According to r²SCAN+rVV10, SrMg4Te5 in P213, cubic has a modulus of rigidity of 13 GPa and an E-modulus of 34 GPa.
At the r²SCAN level, Zr3Al2O in P4132, cubic shows a ΔE for the lowest-energy site swap of two unlike atoms of 2.97 eV.
Measurements on HoMnO3 (P63cm) find an optical gap of 1.35 eV (powder, absorption edge). At the r²SCAN+U level, orthorhombic HoMnO3 (remark: 4f levels left out) shows a calculated Eg (direct) of 0.54 eV.
At the r²SCAN level, Sr2NiO3 in P42/mmc, tetragonal shows a theoretical density of 5.50 g/cc, an E_hull (compound itself excluded from the hull) of 11 meV per atom and an energy of cohesion of 5.18 eV per atom.
At the PBEsol level, Ti13Nb4O4N15 in P-3m1, trigonal shows a volume per atom of 10 Å³ per atom.
According to r²SCAN, the (101) surface of Cd15Zn16AlPTe31 in P1 has a surface energy per unit area of 0.3 J m⁻².
At the r²SCAN level, Ag4MgNi3O8 in R-3m, rhombohedral shows an E_f of -1.0 eV per atom.
According to r²SCAN, KLaO2 in P63/mmc, hexagonal has a calculated bandgap energy of 4.2 eV.
According to r²SCAN+D4, Ta3Nb2O11BrF in P1 has a theoretical density of 5.84 g/cc, an E_hull (compound itself excluded from the hull) of 77 meV per atom and a DOS at the Fermi level of 0.20 per eV per atom.
According to r²SCAN, Ba2CaThH2O4 in P21/c, monoclinic has a volume per atom of 18 Å³ per atom.
According to r²SCAN+rVV10, a Mg4ON2(100) slab in Fd-3m, cubic (remark: may be polar) has a surface energy per unit area of 1.7 J m⁻².
According to DD-r²SCANH with spin-orbit coupling, CaLu2ZrS6 in C2/m has a DD-r²SCANH Eg(min. direct) − Eg(fundamental) of 0.50 eV.
According to r²SCANh, Mg8Nb7O24(HCO3) in Pm, monoclinic has a theoretical density of 3.74 g/cc and an E_hull (compound itself excluded from the hull) of 133 meV per atom.
At the band alignment in G0W0 (on r²SCAN's bands) level, a Cs4NbAsS3(01-1) slab in P1, triclinic (remark: about 0.5 eV more on a face of like energy) shows a G0W0 ionization potential of 3.71 eV and a G0W0 electron affinity of 0.54 eV.
At the HSE06 level, SrY4Si3O13 in P21/m shows a calculated Eg (direct) of 5.97 eV and a calculated band gap including spin-orbit coupling of 5.97 eV.
According to r²SCAN+rVV10, LiCd2AlS4 in Pmn21, orthorhombic has a theoretical density of 3.62 g/cc and an energy of cohesion of 3.66 eV per atom.
According to r²SCAN, a Ni5As5Te3(001) slab in C2/m, monoclinic (spin polarisation off) has a surface energy per unit area of 0.0 J m⁻².
At the HSE06 level, CuBO2 in Fddd, orthorhombic shows a calculated bandgap energy of 3.5 eV.
According to HSE06, ZnBeSe2 in Pna21 has a volume per atom of 20 Å³ per atom.
At the r²SCAN level, CaMn3GaAl7Te16 in P1, triclinic shows an incompressibility of 30 GPa.
Measurements on AgIn5Se8 (P-42m) find a band gap of 1.1 eV (polycrystal, UV-vis absorption edge). At the HSE06 level, AgIn5Se8 in F-43m shows a calculated Eg (direct) of 0.29 eV and a calculated band gap including spin-orbit coupling of 0.11 eV.
As measured, MgMoO4 (C2/m) has an optical gap of 4.97 eV (the energy at which the edge's Urbach tails converge, from 100 to 500 K, by optical absorption, on a single crystal). At the HSE06 level, MgMoO4 in R-3, rhombohedral shows a calculated Eg (direct) of 5.32 eV and a calculated band gap including spin-orbit coupling of 5.26 eV.
According to r²SCAN, a TaNb(001) slab in Cmmm, orthorhombic has a surface energy per unit area of 2.7 J m⁻².
At the r²SCANh level, Ni2Zn14Si17P31 in P2, monoclinic shows a largest local moment of 1.03 μ_B and a magnetization of 0.01 T.
According to r²SCAN, ZrAs2 in I4/mcm, tetragonal has a theoretical density of 6.73 g/cc, an E_hull (compound itself excluded from the hull) of 30 meV per atom, an energy of cohesion of 4.74 eV per atom and a DOS at the Fermi level of 0.15 per eV per atom.
According to HSE06, RbNbS2 in P63/mmc has a calculated bandgap energy of 1.1 eV.
At the r²SCAN level, Ni3HgIn2 in P6/mmm, hexagonal shows a net magnetic moment μ of 0.0 μ_B/atom.
According to r²SCAN, Ca2PdC6 in R-3m, rhombohedral has a calculated bandgap energy of 0.0 eV.
At the r²SCAN level, Ta2WSi2N6 in Cmcm, orthorhombic shows a calculated Eg (direct) of 0.30 eV.
At the r²SCAN level, Ba3Ca4H12BrCl in I4mm, tetragonal shows a theoretical density of 3.12 g/cc, an E_hull (compound itself excluded from the hull) of 75 meV per atom and an energy of cohesion of 3.05 eV per atom.
According to HSE06+D3, Ba4Cu2MgScO5TeSeF in P4/nmm has a calculated Eg (direct) of 2.31 eV and a theoretical density of 6.25 g/cc.
In the lab, Ac2O3 (hexagonal La2O3 type, P-3m1) shows a density of 9.19 g/cm³ (X-ray diffraction). At the r²SCAN+rVV10 level, Ac2O3 in Pnma, orthorhombic shows a theoretical density of 9.48 g/cc, an E_hull (compound itself excluded from the hull) of 102 meV per atom and an energy of cohesion of 6.78 eV per atom.